First-principles data

Q: What does HSE06@PBE give for a free-standing 2D crystal of MoSe2?
A: The calculated band gap is 2.07 eV.

Q: What does DFT-PBE give for a free-standing 2D crystal of ordered InSe0.5S0.5 (-1.2% biaxial strain in its plane)?
A: The calculated band gap is 1.97 eV.

Task: estimate the SCAN result for zinc-blende BP in F-43m.
Answer: calculated band gap 1.52 eV
Experimentally, it has a band gap of 2.1 eV (zincblende, 300 K).

Q: What does HSEsol give for Fe2BaP2O8 in #2 (+2.4% uniaxial strain along [010])?
A: The calculated band gap is 2.73 eV.
Experimentally, unstrained Fe2BaP2O8 (R-3) has an optical gap of 1.5 eV (optical spectroscopy).

Q: What does HSE06@PBE give for PtHfS2Se2 in #156?
A: The calculated band gap is 0.95 eV.

Task: estimate the DFT-PBE result for MnCsI3 in #194 (+2.4% shear strain between [1-100] and [0001]).
Answer: calculated band gap 1.85 eV

Task: estimate the DFT-PBE result for Ta2CaLi2O7 in #139.
Answer: calculated band gap 2.19 eV

Q: What does HSE06@PBE give for As2Se3 in C2/m (-1% uniaxial strain along [001]) (remark: doubtful: the k-points may have missed a band edge, or a crossing of bands)?
A: The calculated band gap is 0.93 eV.
Experimentally, As2Se3 (P21/c) has a band gap of 1.99 eV (an indirect gap, at 10 K, by electroabsorption, on a single crystal).

Q: What does DFT-PBEsol give for L12 Ru3Nb (-0.8% biaxial strain in the (001) plane)?
A: The calculated band gap is 0.00 eV.
When unstrained Ru3Nb (phase not stated) is measured, the band gap is 0 eV (a metal, no gap).

Q: What does DFT-PBEsol give for LiPtSi in #216 (+2% biaxial strain in the (001) plane)?
A: The calculated band gap is 0.00 eV.

Task: estimate the DFT-PBE result for Ta2O5 in Pmmn.
Answer: calculated band gap 2.20 eV
Measurements on Ta2O5 (phase not stated) find a band gap of 4.0 eV (n-type).

Q: What does GFN1-xTB (tight binding) give for BN in #187 (+2.25% shear strain between [1-100] and [0001])?
A: The calculated band gap is 3.95 eV.
In the lab, unstrained BN (P-6m2) shows an optical gap of 6.04 eV (deep-UV cryogenic micro-photoluminescence of the exciton).

Q: What does DFT-PBEsol give for Co3Fe5 in #229 (-0.8% biaxial strain in the (001) plane)?
A: The calculated band gap is 0.00 eV.

Q: What does r2SCAN+rVV10 give for CuIrV2Sc2 in #123?
A: The calculated band gap is 0.00 eV.

Task: estimate the GW (G₀W₀@PBE) result for cubic perovskite NbKO3 (+2.4% uniaxial strain along [111], other dimensions held).
Answer: calculated band gap 2.25 eV

Task: estimate the PBE0 result for Sn3SeTe2 in P-3m1 (at 2 GPa) (remark: doubtful: the step to a band edge, which was taken from another method's bands, may not hold here).
Answer: calculated band gap 0.32 eV

Q: What does rev-vdW-DF2 give for Ga2InP3 in #119 (-1.2% uniaxial strain along [100])?
A: The calculated band gap is 0.82 eV.

Task: estimate the GW (G₀W₀@PBEsol) result for rutile TiO2 in P42/mnm (-0.5% biaxial strain in the (001) plane).
Answer: calculated band gap 3.20 eV
In the lab, unstrained TiO2 (rutile, P42/mnm) shows a band gap of 3.0 eV (direct).

Task: estimate the AM05 result for HgCd2S2Se in #156 (remark: doubtful: the differences between the cells may be largely numerical noise or rounding).
Answer: calculated band gap 0.16 eV

Q: What does HSE06@PBE give for HfO2 in #137 (-2% uniaxial strain along [001])?
A: The calculated band gap is 6.32 eV.
When unstrained HfO2 (phase not stated) is measured, the band gap is 5.8 eV (approximate value).

Task: estimate the LAK result for ordered ZnSe0.5Te0.5 in #156.
Answer: calculated band gap 1.16 eV
In experiments on ZnSe0.5Te0.5 (alloy, F-43m), the band gap is 2.12 eV.

Q: What does HSE06@PBE give for HfZrGe2O8 in I-4m2?
A: The calculated band gap is 6.20 eV.

Task: estimate the DFT-r2SCAN result for α-Ge3N4 (-0.8% biaxial strain in the (0001) plane).
Answer: calculated band gap 2.95 eV

Task: estimate the RPBE result for Al2CoO4 spinel (on the lattice of CoFe2O4).
Answer: calculated band gap 1.12 eV
Measurements on Al2CoO4 (Fd-3m) find a band gap of 3.9 eV (powder, nanostructure, diffuse reflectance).